## Sc₃In₅O₁₂ [#148]
HSE results
calculated least direct gap: 3.84 eV

## NaAsP₂S₆ [#4]
r²SCAN results
formation energy: -0.46 eV/atom

## CaGaC₃(001) [#47]
r²SCAN results
surface energy: 0.59 J/m2

## AlSi₂As [#156]
r2SCAN, Reuss's bound at 300 K results
Reuss bulk modulus at 300 K by r2SCAN: 83.1 GPa

## skippenite (Bi2TeSe2) [R-3m]
AMSET without the carriers' screening of phonons (r2SCAN's bands fitted to HSE06's, with spin-orbit coupling) results
mobility with 10¹⁹ electrons per cm³ at 900 K by AMSET: 67 cm²/(V s)

## beta-SnS
HSE06 with spin-orbit coupling results
calculated band gap: 0.65 eV
experiment: SnS (α, herzenbergite): band gap = 1.1 eV (bulk)

## Mn₃Ni₅ [#65]
Meep, on r2SCAN results
wire-grid extinction ratio at 193 nm: 10.5 dB
wire-grid transmittance at 193 nm: 25 %

## Ag₃Au₃Ge₁₀P₁₂(211̄) [#5]
r2SCAN+rVV10 results
remark: may be polar
surface energy: 1.02 J/m2

## Al2WCN2 [P3m1]
r²SCAN results
net magnetic moment: 0.00 μB/atom

## CaMg(O₂)₂ [#148], gap: G0W0
derived from HSE06, and from the Bethe-Salpeter equation (on r2SCAN's bands, from G0W0's gap), with any spin-orbit correction results
photon energy of the first bright exciton, with its try's spin-orbit shift: 6.22 eV

## K₃VO₄ [#62]
r2SCAN+rVV10 results
volume: 17.8 Å³/atom
experiment: K3VO4 (I-42m): volume = 17.82 Å³/atom (diffraction)

## LaP [#194]
r²SCAN results
volume: 28.4 Å³/atom
experiment: LaP (Fm-3m): volume = 27.34 Å³/atom (diffraction)

## Pb₄La₄Ti₇O₂₄ [#147]
r2SCANh results
calculated band gap: 3.40 eV

## Sr2VWO6 [P4/mmm]
r²SCAN results
largest atomic moment: 1.35 μB
magnetisation: 0.01 T
size of the spin polarisation at Fermi level: 22 %
lead of parallel spins over the best other order: -77 meV per magnetic atom

## Zr₅Mo(111) [#12]
r²SCAN results
work function: 3.07 eV

## Ti₆AuIn [#200]
r²SCAN results
bulk modulus: 125 GPa

## ZrTi6N7 [R-3]
r²SCAN results
density: 5.71 g/cm³
energy above competing phases: 31 meV/atom
cohesive energy: 6.72 eV/atom
states at Fermi level: 0.34 per eV per atom

## W₁₅Te₆Se₁₀S₁₄ [#143]
HSE06+D3 results
calculated band gap: 1.13 eV

## Ti₇TaC₈ [#225]
r²SCAN results
shear modulus: 208 GPa
Young's modulus: 498 GPa

## Sm₂O₂Te [#139]
HSE results
remark: 4f levels left out
calculated band gap: 2.09 eV

## CdZnGe₂AsP₃ [#1]
HSE results
calculated band gap: 1.60 eV

## HgIn₂Te₄ [#146]
r2SCAN+rVV10 results
density: 5.94 g/cm³
energy above competing phases: 23 meV/atom
cohesive energy: 2.65 eV/atom
experiment: HgIn2Te4 (phase not stated): density = 6.3 g/cm³

## MoOF3 [Imm2]
r2SCAN+U+rVV10 results
volume: 12.6 Å³/atom

## Sc₃Sb₂Te [#194]
r2SCAN+rVV10 results
volume: 25.2 Å³/atom